First-principles data

macedonite (O3PbTi), +1% uniaxial deformation along [100] | DFT (PBEsol) | mean atomic volume: 12.6 Å^3/atom; vs experimental value: unstrained O3PbTi (P4mm): volume = 12.63 Å³/atom (diffraction)
NbSiTi [I4/mmm] | hybrid DFT (HSE06) | bulk modulus B: 180 GPa
Ag2CdGeS2Te2 [Fmm2] | hybrid DFT (HSE06) | calculated VBM–CBM gap: 0.51 eV
NaCuS [F-43m] | hybrid DFT (HSE06) | calculated smallest direct gap: 1.583 eV
AuZnZr2 [P4/mmm] | SevenNet-0 (machine-learned potential) | Hill shear modulus: 17.25 GPa | Young's modulus E in the Hill approximation: 49.28 GPa | single-crystal elastic constant C11: 118.3 GPa | single-crystal elastic constant C12: 107.5 GPa | single-crystal elastic constant C13: 114.7 GPa | single-crystal elastic constant C33: 133.7 GPa
AgAl3CuLa [P-6m2] | hybrid DFT (HSE06) | calculated VBM–CBM gap: 0.00 eV
ScZr2MgN [P4/mmm] | PET-OMat-S (machine-learned potential) | E_f: -0.79 eV/atom
Hg2SeTe2Zn [Cm] | DFT (PBEsol) | calculated VBM–CBM gap: 0.00 eV
AsRbS2 [Cc], (010)-plane biaxial strain: +2%, cell clamped out of plane | DFT (PBEsol) | E_strain: 2.796 meV per atom | mean in-plane stress σ_∥ (positive = tensile): 0.666 GPa
FeV [Pm-3m], -3% biaxial strain in the (001) plane, other dimensions held | DFT (LDA) | net magnetization: 0.31 μ_B/atom; vs experimental value: unstrained FeV (Pm-3m): saturation moment per atom = 0.41 μB (saturation magnetisation)
AlNbTi [P6_3/mmc], sheared by +1.2% between the [11-20] and [1-100] axes | r2SCAN+SOC | N(E) within ~0.2 eV of E_F: 0.423 states/eV per atom | E_strain: 0.642 meV per atom | tangential stress: 1.030 GPa
Al8Ca3Y [P3m1] | DFT (PBEsol) | bulk modulus B: 65 GPa
Ag2I4LiNa [I-42m] | optB88-vdW | m_e*: 0.26 m_0
AlGa11 [Cm] | PET-OMAD-S (machine-learned potential) | E_f: 0.07 eV/atom
ClI5Ir3P3 [P31m] | MACE-MPA-0+D3(BJ) (machine-learned potential) | single-crystal elastic constant C44: 9.26 GPa | maximum phonon frequency at Γ (simulation cell): 326.1 cm^-1 | polycrystalline Poisson's ratio ν (Hill average): 0.319
Cu2Mo3 [I4/mmm] | HSE12s | calculated VBM–CBM gap: 0.00 eV